Calculated properties

revTPSS predicts that oldhamite (calcium sulfide) has a unit cell dimension a of 5.695 Å. As measured, it has a = 5.697 Å. optB86b-vdW gives YNiC2 (#38) a unit cell dimension a of 3.572 Å, a b of 4.500 Å and a c of 5.991 Å. Measurements on it find a = 3.572, b = 4.507, c = 6.032 Å (single crystal, 320 K, single-crystal X-ray diffraction, on the paper's own axes). B3LYP gives Bi2ZnB2O7 (Pba2) a computed Eg of 4.19 eV. Experimentally, Bi2ZnB2O7 (phase not stated) has a band gap of 3.03 eV. revTPSS predicts that alpha-NaFeO2-type KBiSe2 has a unit cell dimension a of 4.268 Å and a c of 23.211 Å. When it is measured, a = 4.264, c = 23.029 Å (298 K, synchrotron powder diffraction).